Computed values

anticotunnite Mg2Si, -0.8% [001] uniaxial strain / HSE06 / calculated band gap: 0.00 eV [experiment: unstrained Mg2Si (antifluorite, Fm-3m): band gap 0.77 eV (0 K, indirect)]
tetragonal Co2CuAl3 [P4/mmm, no. 123] / LDA / volume: 11.4 Å³ per atom
orthorhombic PbRuO3 [Pnma, no. 62], at a pressure of 6 GPa / PBEsol (remark: doubtful: the cells may differ in a second way, such as a distortion that only some of them made, so their differences needn't come from the stated change) / lattice constant a: 5.467 Å / lattice constant b: 7.713 Å / lattice constant c: 5.549 Å / shortest distance from Pb to its first shell of neighbours: 2.409 Å / longest distance from Pb to its first shell of neighbours: 2.618 Å
cubic NaAu3TiTe4 [P-43m, no. 215] / rMS-RPBEl / mean electron effective mass: 0.25 electron masses
rhombohedral LaFI2 [R3m, no. 160] / SevenNet-0+D3(BJ) (machine-learned potential) / lowest optical phonon at the zone centre (negative if imaginary): 54.64 cm⁻¹
Sc2Se2S [R3m] / HSE06 / calculated band gap: 2.25 eV
orthorhombic ZrCoGa2 [Cmcm, no. 63] / r2SCAN / density of states within about 0.2 eV of the Fermi level: 0.466 states/eV per atom / shear modulus (Hill average): 77.21 GPa / Young's modulus (Hill average): 197.6 GPa / Poisson's ratio (Hill average): 0.280 / longitudinal speed of sound in a polycrystal: 5.645 km/s / transverse speed of sound in a polycrystal: 3.123 km/s
tetragonal Sr2Pt4AgSb3 [P-4m2, no. 115] / r2SCAN / formation energy: -0.80 eV per atom
rhombohedral CsIrF6 [R-3m, no. 166], -0.75% [0001] uniaxial strain / r2SCAN (remark: doubtful) / energy relative to the unstrained cell: 0.317 meV/atom
rhombohedral VTe2 [R3m, no. 160], at a pressure of 0.5 GPa / rev-vdW-DF2 / lattice constant a: 3.588 Å / lattice constant c: 19.84 Å / density: 6.893 g/cm³ / mean distance to the nearest neighbour: 2.696 Å / shortest distance from Te to its first shell of neighbours: 2.693 Å / longest distance from Te to its first shell of neighbours: 2.702 Å
tetragonal CaFePdSi2 [I-4m2, no. 119] / r2SCAN / density of states within about 0.2 eV of the Fermi level: 0.383 states/eV per atom
Ti2GaN MAX phase, -0.8% [1-100] uniaxial strain / PBEsol / density of states within about 0.2 eV of the Fermi level: 0.404 states/eV per atom / energy relative to the unstrained cell: 0.692 meV/atom / uniaxial stress, positive in tension: -2.276 GPa
Mn3CoNi4 [P4/mmm], -3% biaxial strain in the (001) plane / r²SCAN+SOC / density of states within about 0.2 eV of the Fermi level: 0.995 states/eV per atom / largest spin moment on one atom: 2.688 μB / largest orbital moment on one atom, in size: 0.068 μB
monoclinic C2H9N11O8 [C2/c, no. 15] / LDA / hole mass (harmonic mean over directions): 5.625 m_e
hexagonal HfMoN2 [P-6m2, no. 187], at a pressure of 12 GPa / r2SCAN / lattice constant a: 3.111 Å / lattice constant c: 10.14 Å / density: 11.82 g/cm³ / mean distance to the nearest neighbour: 2.167 Å / shortest distance from Mo to its first shell of neighbours: 2.171 Å / longest distance from Mo to its first shell of neighbours: 2.211 Å
TaRu [P4/mmm], +0.75% uniaxial strain along [001] / PBEsol / volume: 15.5 Å³ per atom [experiment: unstrained TaRu (P4/mmm): volume 15.79 Å³/atom (diffraction)]
cubic SrMoO3 [Pm-3m] / PET-MAD-S 1.6 (machine-learned potential) / volume: 12.5 Å³ per atom
monoclinic Mn2Ag2AsS6 [C2/m, no. 12], C2/m ordering, 56% unlike pairs / HSE06 (remark: doubtful: the cells may differ in a second way, such as a distortion that only some of them made, so their differences needn't come from the stated change) / largest spin moment on one atom: 3.787 μB
C6H10S2 [P21/c], +0.75% biaxial strain in the (001) plane / HSE06+D3 / mean electron effective mass: 0.86 electron masses
hexagonal TiCu2Al [P6_3/mmc, no. 194] / PET-OMat-S (machine-learned potential) / formation energy: -0.25 eV per atom
orthorhombic Hf2S2TeSe [Pmc2_1, no. 26] / HSE06+D3(BJ) / calculated smallest direct gap: 0.579 eV
tetragonal Zr2PdAu3 [P4mm, no. 99] / HSE06 / calculated band gap: 0.00 eV
monoclinic FePb2SeTe2 [C2/m, no. 12] / PBEsol / calculated band gap: 0.00 eV
cubic ScAgZnAl [F-43m, no. 216] / HSE12 / density of states within about 0.2 eV of the Fermi level: 0.240 states/eV per atom / mean Fermi velocity: 10.14 10⁵ m/s / shear modulus (Hill average): 39.46 GPa / Young's modulus (Hill average): 103.8 GPa / elastic constant C11: 119.9 GPa / elastic constant C12: 81.06 GPa